| Crystal | Symmetry | Functional | Volume [Å³/atom] | measured |
|---|---|---|---|---|
| Heusler-type trimanganese silicide | - | SCAN+rVV10 | 12.0 | volume = 11.71 Å³/atom (diffraction) |
| ZrPtS4 | #12 | MACE-MPA-0+D3(BJ) (machine-learned potential) | 20.5 | - |